formula & symmetry & method & volume [Å³ per atom] & experiment \\
\hline
LiNb2Se4 & P-3m1, trigonal & r2SCAN+rVV10 & 19.7 & - \\
As5La7Te & Cmcm, orthorhombic & r2SCAN+rVV10 & 31.1 & - \\
CoMn3Ti2 & R-3m, rhombohedral & DFT-r2SCAN & 14.1 & - \\
CdCsHSe2 & Cmme, orthorhombic & r2SCAN+rVV10 & 26.8 & - \\
PdS4Sn & P2/m, monoclinic & r2SCAN+rVV10 & 20.6 & - \\
copper thiophosphate (Cu3PS4) & P-43m, cubic & DFT-r2SCAN & 17.2 & Cu3PS4 (Pmn21): volume = 17.52 Å³/atom (diffraction) \\
F8Na2NiPd & Cmmm, orthorhombic & r2SCAN+U & 13.1 & - \\
barium zirconium selenide (BaZrSe3) & C2221, orthorhombic & r2SCAN+rVV10 & 28.3 & - \\
Fe3GaV & Cmcm, orthorhombic & DFT-r2SCAN & 12.4 & - \\
AuBa8IrPt2 & Cmmm, orthorhombic & DFT-r2SCAN & 44.2 & - \\
TiTa2Be9 & R-3m & DFT-r2SCAN & 10.4 & - \\
Fe5Pt4Rh & Pmmm, orthorhombic & DFT-r2SCAN & 13.8 & - \\
RhTaV2 & Ama2, orthorhombic & DFT-r2SCAN & 14.6 & - \\
Fe3In16Y4 & P4/mmm, tetragonal & DFT-r2SCAN & 23.1 & - \\
Au4Ca4Sr3 & Immm, orthorhombic & DFT-r2SCAN & 30.8 & - \\
Cd3Sr5 & I4/mcm, tetragonal & DFT-r2SCAN & 39.4 & volume = 39.42 Å³/atom (diffraction) \\
Au6Pd5Sc & Immm, orthorhombic & DFT-r2SCAN & 16.4 & - \\
Cm2B4O9 & P-1, triclinic & DFT-r2SCAN & 9.8 & - \\
CrNa3Pu3S8 & R-3m, rhombohedral & DFT-r2SCAN & 23.8 & - \\
MgNb4Se8 & C2/m, monoclinic & DFT-r2SCAN & 22.3 & - \\
NaU(SO4)2·H2O & P3221 & r2SCAN+U & 12.4 & volume = 12.30 Å³/atom (296 K, diffraction) \\
Al3Hf2Nb2 & P6/mmm, hexagonal & DFT-r2SCAN & 17.8 & - \\
La3Zn2In3 & Cmcm & DFT-r2SCAN & 27.1 & - \\
InNi4Sc & F-43m, cubic & DFT-r2SCAN & 13.3 & - \\
Ce3In2Pt3Sn & Amm2, orthorhombic & DFT-r2SCAN & 23.1 & - \\
AuIn5 & C2/m, monoclinic & DFT-r2SCAN & 25.1 & - \\
Ti2Ni2Cu3 & C2/m & DFT-r2SCAN & 12.4 & - \\
Al2CuLi2 & R-3m, rhombohedral & DFT-r2SCAN & 13.7 & - \\
Ba6MgSr & I4/mmm, tetragonal & DFT-r2SCAN & 58.8 & - \\
Co9NdSi2 & I41/amd, tetragonal & DFT-r2SCAN & 12.5 & - \\
Mg6NiSn & P42cm, tetragonal & DFT-r2SCAN & 20.8 & - \\
FePt5Rh4 & Pmmm, orthorhombic & DFT-r2SCAN & 14.5 & - \\